| compound | symmetry | case | observed | method | remark | computed direct band gap [eV] |
|---|---|---|---|---|---|---|
| SiO₂ | I4̄ | - | SiO2 (P42/mnm): optical gap 8.75 eV (single crystal, 290 K, optical absorption threshold) | PBE0@PBE | - | 8.213 |
| ordered Cd₀.₅Zn₀.₅O(112̄0) | P3m1 | 3.4 Å thin film | - | PBE | - | 1.501 |
| rock salt BaS(110) | - | 9.1 Å thin film | bulk BaS (NaCl structure, Fm-3m): smallest direct gap 3.94 eV (2 K, at X) | r2SCAN | - | 2.596 |
| rh-In₂O₃(0001) | - | 9.6 Å thin film | bulk In2O3 (cubic, Ia-3): band gap 2.8 eV (direct) | HSE06@PBE | - | 2.989 |
| GaNbC₂(101̄0) | P6₃mc | 14.9 Å thin film | - | PBE | doubtful: the gap is so narrow that the bands may be crossed or inverted | 0.206 |
| MgSnO₂ | P2₁/m | - | - | HSE06+D3(BJ) | - | 3.105 |
| rock salt NaCl(110) | Fm3̄m | 16.1 Å thin film | bulk NaCl (NaCl structure, Fm-3m): band gap 8.5 eV (approximate value) | PBE | - | 4.330 |
| rock salt MgO(001) | - | 8.3 Å thin film | bulk MgO (Fm-3m): band gap 7.77 eV | PBEsol | - | 3.797 |
| ordered Sn₀.₅Si₀.₅O₂(110) | C222₁ | 5.1 Å thin film | - | PBE | - | 2.884 |
| WTeSe | C2/m | 2D slab, 2L | - | PBE+D3(BJ) | - | 1.102 |
| Mg₃Se₂S(010) | Cmc2₁ | 10.8 Å thin film | - | PBEsol | - | 2.719 |
| ordered AlP₀.₅As₀.₅(112̄0) | R3m | 7.9 Å thin film | - | HSE03 | - | 2.035 |
| Li₃Ga₂AlO₆ | C2/m | - | - | HSE06@PBE | - | 6.475 |
| YLuCl6 | C2 | sheet, 2 layers | - | PBE+D3(BJ) | - | 4.901 |
| MgCd₂S₃(100) | Pmn2₁ | 4.1 Å thin film | - | WC | - | 2.794 |
| Ge₂Sc₂Se₅ | P3̄m1 | 2D slab, 2L | - | HSE06 | - | 1.279 |
| perovskite LaLuO₃(100) | - | 8.8 Å thin film | bulk LaLuO3 (perovskite, Pnma): optical gap 5.6 eV | LDA | - | 3.243 |
| ordered MgCl₁.₅Br₀.₅(112̄0) | P6̄m2 | 4.3 Å thin film | - | PBE+D3(BJ) | - | 3.662 |
| SnSSe | P3̄m1 | - | - | GLLB-SC | - | 1.912 |
| villiaumite (NaF) | - | - | band gap 11.5 eV (approximate value) | PBE | - | 6.569 |
| TaNbO₅(010) | Cm | 5.8 Å thin film | - | PBEsol | - | 2.564 |
| ordered Mg₀.₅Zn₀.₅Se | - | slab model of the (112̄0) surface, ~8 Å thick, outermost Se replaced by Te | - | revPBE | - | 2.508 |
| rutile TiO2 | P42/mnm | - | smallest direct gap 3.2 eV (rutile) | r2SCANh | - | 3.074 |
| tetragonal AgInS₂(110) | - | 8.4 Å thin film | bulk AgInS2 (chalcopyrite, I-42d): band gap 1.9 eV | HSE06@PBE | - | 2.252 |